When Al replacing Si (next to 4 Hf, 2 Si and 3 Ti) in ordered Hf0.5Ti0.5Si (P21/m) (Al doping level: 25%) is calculated with DFT-PBE, the lattice parameter along the a axis is 5.228 angstrom, the unit-cell edge length b is 3.712 angstrom, the length of lattice vector c is 6.859 angstrom, the ⟨d⟩ from the doped site to its 9 NNs is 2.695 angstrom and the ΔV_atom/V_atom is 3.280 %.

When InGaSb2 (C2) is calculated with DFT-PBEsol, the lattice parameter along the a axis is 14.10 angstrom, the unit-cell edge length b is 6.295 angstrom, the length of lattice vector c is 8.963 angstrom and the conventional unit-cell parameter β is 108.3 deg.

When GaIn2ScO6 (R3) is calculated with DFT-PBE, the lattice parameter along the a axis is 5.380 angstrom and the length of lattice vector c is 14.40 angstrom.

When Zn2CdO3 (Cm) is calculated with DFT-PBE, the lattice parameter along the a axis is 12.52 angstrom, the unit-cell edge length b is 3.385 angstrom, the length of lattice vector c is 8.064 angstrom, the crystal density is 5.837 g cm⁻³, the mean distance to the closest neighbouring atom is 2.034 angstrom and the conventional unit-cell parameter β is 104.1 deg.

We ran DFT-r2SCAN on ordered GaAs0.5Sb0.5 (R3m) and found that its lattice parameter along the a axis is 4.179 angstrom and its length of lattice vector c is 40.93 angstrom.

We ran DFT-PBEsol on Si replacing P in In3PAs2 (P3m1) (1-in-4 replacement) and found that its lattice parameter along the a axis is 4.256 angstrom, its length of lattice vector c is 10.46 angstrom, its ⟨d⟩ from the doped site to its 4 NNs is 2.567 angstrom and its ΔV_atom/V_atom is 0.267 %.

When ordered Ga0.5Al0.5As0.5Sb0.5 (P3m1) is calculated with DFT-PBE, the lattice parameter along the a axis is 4.235 angstrom and the length of lattice vector c is 6.956 angstrom.

When Mo5Nb3N8 (Pmm2) is calculated with DFT-PBE, the lattice parameter along the a axis is 2.890 angstrom, the unit-cell edge length b is 11.51 angstrom and the length of lattice vector c is 4.995 angstrom.

When N replacing O (1-fold site) in tetragonal lead titanate (N doping level: 16.7%) is calculated with DFT-PBE, the lattice parameter along the a axis is 3.807 angstrom, the length of lattice vector c is 4.743 angstrom, the mean dopant–nearest-neighbour distance is 1.864 angstrom and the ΔV_atom/V_atom is -2.387 %.

When ordered Ge0.25Si0.75O2 (P2/m) is calculated with DFT-PBE, the lattice parameter along the a axis is 4.293 angstrom, the unit-cell edge length b is 2.744 angstrom and the length of lattice vector c is 8.612 angstrom.

Measurements on VC (Fm-3m) find a = 4.159 Å (B1 (NaCl), MC_x) and a density of 5700 kg/m³, or 5.7 g/cm³. When rock salt vanadium carbide (Fm-3m) is calculated with DFT-PBE, the lattice parameter along the a axis is 4.154 angstrom, the crystal density is 5.834 g cm⁻³, the mean distance to the closest neighbouring atom is 2.077 angstrom and the minimum atomic pair distance r_min is 2.077 angstrom.

Experiment gives TaB2 (P6/mmm) a = 3.098 Å (hexagonal) and a density of 12.58 g/cm³. We ran DFT-PBE on AlB2-type TaB2 (P6/mmm) and found that its lattice parameter along the a axis is 3.098 angstrom, its length of lattice vector c is 3.329 angstrom, its crystal density is 12.16 g cm⁻³, its mean distance to the closest neighbouring atom is 2.007 angstrom and its mean separation ⟨d⟩ between tantalum and its 12 closest neighbors is 2.443 angstrom.

Experiment gives NaH2AlCO5 (Imma) a = 5.585, b = 6.759, c = 10.425 Å (diffraction, on the paper's own axes). We ran DFT-PBEsol on NaH2AlCO5 (Imma) and found that its lattice parameter along the a axis is 5.598 angstrom, its unit-cell edge length b is 6.755 angstrom and its length of lattice vector c is 10.28 angstrom.

Experimentally, AgCrO2 (R-3m) has a = 2.985, c = 18.51 Å (diffraction) and a density of 6850 kg/m³. When delafossite silver chromite is calculated with DFT-PBE (remark: not the ground state), the lattice parameter along the a axis is 3.020 angstrom, the length of lattice vector c is 18.70 angstrom, the crystal density is 6.474 g cm⁻³, the mean distance to the closest neighbouring atom is 2.035 angstrom and the minimum atomic pair distance r_min is 2.005 angstrom.

We ran DFT (LDA) on Ga replacing Si (site 6 of 7) in NbSi7C8 (P3m1) (Ga doping level: 4.76%) and found that its lattice parameter along the a axis is 3.098 angstrom, its length of lattice vector c is 20.59 angstrom and its ΔV_atom/V_atom is 0.955 %.

When Ga replacing In in a sheet of indium monoselenide (1-in-16 replacement) is calculated with DFT-r2SCAN, the lattice parameter along the a axis is 4.038 angstrom, the unit-cell edge length b is 11.06 angstrom, the thickness between the outermost atoms is 3.392 angstrom, the ⟨d⟩ from the doped site to its 4 NNs is 2.525 angstrom and the per-atom area change ΔA/A_0 is -1.160 %.

When Zr3Ge3N8 (C2) is calculated with DFT-r2SCAN, the lattice parameter along the a axis is 9.645 angstrom, the unit-cell edge length b is 7.554 angstrom and the length of lattice vector c is 6.793 angstrom.

When ordered ZnS0.6Se0.4 (Cm) is calculated with DFT-PBEsol, the lattice parameter along the a axis is 6.688 angstrom, the unit-cell edge length b is 3.862 angstrom and the length of lattice vector c is 15.97 angstrom.

We ran DFT-r2SCAN on Au replacing Rh in Al2RhRu (P4/mmm) (Au doping level: 25%) and found that its lattice parameter along the a axis is 4.201 angstrom, its length of lattice vector c is 3.044 angstrom, its ⟨d⟩ from the doped site to its 8 NNs is 2.665 angstrom and its ΔV_atom/V_atom is 1.780 %.

When ZnMg5O6 (C2/m) is calculated with DFT-PBE, the lattice parameter along the a axis is 10.00 angstrom, the unit-cell edge length b is 3.019 angstrom, the length of lattice vector c is 8.530 angstrom, the crystal density is 4.031 g cm⁻³, the mean distance to the closest neighbouring atom is 2.122 angstrom and the conventional unit-cell parameter β is 115.2 deg.

When zinc oxide (P3m1) is calculated with DFT (LDA), the lattice parameter along the a axis is 3.198 angstrom and the length of lattice vector c is 5.167 angstrom.

When ordered AlP0.25As0.25Sb0.5 (Pm) is calculated with DFT-PBEsol, the lattice parameter along the a axis is 6.804 angstrom, the unit-cell edge length b is 4.135 angstrom, the length of lattice vector c is 7.172 angstrom, the crystal density is 3.764 g cm⁻³, the mean distance to the closest neighbouring atom is 2.474 angstrom and the mean separation ⟨d⟩ between aluminum and its 4 closest neighbors is 2.544 angstrom.

We ran DFT-PBE on Sb replacing Ge in β-germanium nitride (P63/m) (1-in-12 replacement) and found that its lattice parameter along the a axis is 8.205 angstrom, its length of lattice vector c is 3.162 angstrom, its ⟨d⟩ from the doped site to its 4 NNs is 2.051 angstrom and its ΔV_atom/V_atom is 3.558 %.

We ran DFT (LDA) on CdCr2S4 (I41/amd) and found that its lattice parameter along the a axis is 7.096 angstrom and its length of lattice vector c is 10.03 angstrom.

When W replacing Ti in C49 titanium disilicide (Cmcm) (1-in-10 replacement) is calculated with DFT-r2SCAN, the lattice parameter along the a axis is 3.516 angstrom, the unit-cell edge length b is 13.51 angstrom, the length of lattice vector c is 3.571 angstrom, the ⟨d⟩ from the doped site to its 10 NNs is 2.668 angstrom and the ΔV_atom/V_atom is -0.429 %.

We ran DFT-PBEsol on Sn substituting for Sb (next to 1 Ga and 3 In) in Ga2InAsSb2 (P3m1) (1 in 8) and found that its lattice parameter along the a axis is 4.282 angstrom, its length of lattice vector c is 10.74 angstrom, its ⟨d⟩ from the doped site to its 4 NNs is 2.705 angstrom and its ΔV_atom/V_atom is -0.449 %.

When Ga replacing Sn in SnTiBa2O6 (Fm-3m) (1-in-4 replacement) is calculated with DFT-r2SCAN, the lattice parameter along the a axis is 8.106 angstrom, the ⟨d⟩ from the doped site to its 6 NNs is 2.058 angstrom and the ΔV_atom/V_atom is -0.949 %.

When NiClI (R3m) is calculated with rev-vdW-DF2, the lattice parameter along the a axis is 3.713 angstrom, the length of lattice vector c is 18.07 angstrom, the crystal density is 5.104 g cm⁻³, the mean distance to the closest neighbouring atom is 2.539 angstrom and the mean spacing of neighbouring layers is 6.024 angstrom.

When ordered CaGeSe1.5Te1.5 (Cm) is calculated with DFT-PBEsol, the lattice parameter along the a axis is 16.28 angstrom, the unit-cell edge length b is 4.825 angstrom, the length of lattice vector c is 7.186 angstrom, the crystal density is 5.068 g cm⁻³, the mean distance to the closest neighbouring atom is 2.737 angstrom and the conventional unit-cell parameter β is 101.1 deg.

We ran DFT (LDA) on ordered Ba0.5Sr0.5NbO3 (I4/mmm) and found that its lattice parameter along the a axis is 5.674 angstrom and its length of lattice vector c is 8.036 angstrom.

We ran DFT-PBEsol on P replacing S in zinc blende ZnS (1-in-16 replacement) and found that its lattice parameter along the a axis is 5.360 angstrom, its ⟨d⟩ from the doped site to its 4 NNs is 2.286 angstrom and its ΔV_atom/V_atom is 0.100 %.

When Li3NbS4 (rock salt) is measured, the density is 2.92 g/cm³ (powder, mechanochemically prepared, may contain amorphous phase, gas pycnometry). We ran DFT-PBEsol on Li3NbS4 (P-43m) and found that its lattice parameter along the a axis is 6.038 angstrom, its crystal density is 1.825 g cm⁻³, its mean distance to the closest neighbouring atom is 2.360 angstrom and its mean separation ⟨d⟩ between sulfur and its 4 closest neighbors is 2.456 angstrom.